Computed values

r2SCAN meta-GGA predicts that L12 GaPt3 (Pm-3m, #221) (remark: without LO-TO splitting) has an ω_max(Γ) of 194 cm⁻¹. MACE-MPA-0 (machine-learned potential) predicts that tetragonal TaTiHfN3 (I4mm, #107) (remark: without LO-TO splitting) has an ω_max(Γ) of 588 cm⁻¹. SevenNet-l3i5 (machine-learned potential) gives trigonal In2CuAgNi2 (P3m1, #156) (remark: without LO-TO splitting) an ω_max(Γ) of 190 cm⁻¹. r2SCAN meta-GGA predicts that chalcopyrite ZnGeP2 (I-42d, #122) (applied [100]–[001] shear of +1.12%) (remark: without LO-TO splitting) has an ω_max(Γ) of 394 cm⁻¹. Experiment gives unstrained ZnGeP2 (I-42d) a highest zone-centre phonon of 399 cm⁻¹ (optical phonon spectroscopy). r2SCAN meta-GGA gives orthorhombic Cu2GeSe2Te (Imm2, #44) (remark: without LO-TO splitting) an ω_max(Γ) of 263 cm⁻¹. DFT (PBEsol) predicts that orthorhombic MoTa7 (Cmmm, #65) ((010) in-plane biaxial strain of -2.4%) (remark: without LO-TO splitting) has an ω_max(Γ) of 213 cm⁻¹. SevenNet-0 (machine-learned potential) gives monoclinic Zn6Se5O (Pm, #6) (lattice fixed to that of Zn6S5O) (remark: without LO-TO splitting) an ω_max(Γ) of 431 cm⁻¹. PET-MAD-S 1.6 (machine-learned potential) predicts that KAlSbH (R3m) (remark: without LO-TO splitting) has an ω_max(Γ) of 1596 cm⁻¹. EAM (force field) predicts that tetragonal Zr3Mg (I4/mmm, #139) ((001) in-plane biaxial strain of -1.5%) (remark: without LO-TO splitting) has an ω_max(Γ) of 301 cm⁻¹. DFT (PBEsol) predicts that triclinic PbZrCdO5 (P-1, #2) (remark: without LO-TO splitting) has an ω_max(Γ) of 678 cm⁻¹. r2SCAN meta-GGA predicts that orthorhombic HgCd2Te3 (Cmc21, #36) (remark: without LO-TO splitting) has an ω_max(Γ) of 149 cm⁻¹. r2SCAN meta-GGA predicts that cubic W4ZrSc (F-43m, #216) ((111) in-plane biaxial strain of -0.75%) (remark: without LO-TO splitting) has an ω_max(Γ) of 256 cm⁻¹. r2SCAN meta-GGA gives trigonal ordered In0.25Al0.75P0.75Sb0.25 (P3m1, #156) (remark: without LO-TO splitting) an ω_max(Γ) of 451 cm⁻¹. HSE06 hybrid DFT gives orthorhombic RhIr3Co2Ta2 (Fmmm, #69) (remark: without LO-TO splitting) an ω_max(Γ) of 267 cm⁻¹. rVV10 gives rhombohedral GaSb3Se4Te2 (R3m, #160) (remark: without LO-TO splitting) an ω_max(Γ) of 185 cm⁻¹. MACE-MPA-0 (machine-learned potential) predicts that trigonal Co2BaF6 (P-31m, #162) (remark: without LO-TO splitting) has an ω_max(Γ) of 407 cm⁻¹. r2SCAN meta-GGA gives orthorhombic Ca2BaO3 (Immm, #71) (lattice fixed to that of BaSr2O3) (remark: without LO-TO splitting) an ω_max(Γ) of 333 cm⁻¹. PET-OMAD-S (machine-learned potential) gives rhombohedral Al2CaSb2 (R-3m, #166) (remark: without LO-TO splitting) an ω_max(Γ) of 394 cm⁻¹. r2SCAN meta-GGA gives CaS3 (Aea2) (-2.25% biaxial strain in the (001) plane, other dimensions held) (remark: without LO-TO splitting) an ω_max(Γ) of 499 cm⁻¹. EAM (force field) gives orthorhombic CuNi2Ta (Pmmm, #47) (remark: doubtful: it relaxed to a cell whose proportions differ from the given one's by over 8%; without LO-TO splitting) an ω_max(Γ) of 281 cm⁻¹. DFT (PBEsol) gives monoclinic In2Sc2LaN5 (C2/m, #12) (remark: without LO-TO splitting) an ω_max(Γ) of 559 cm⁻¹. DFT (PBEsol) gives Sr5MgS6 (C2/m) (on the lattice of Ca5MgS6) (remark: without LO-TO splitting) an ω_max(Γ) of 308 cm⁻¹. r2SCAN meta-GGA gives orthorhombic Sc3GeSe2 (Immm, #71) (remark: without LO-TO splitting) an ω_max(Γ) of 256 cm⁻¹. DFT (PBEsol) predicts that rhombohedral MgSrS2O8 (R-3, #148) ((0001) in-plane biaxial strain of +3%) (remark: without LO-TO splitting) has an ω_max(Γ) of 1146 cm⁻¹.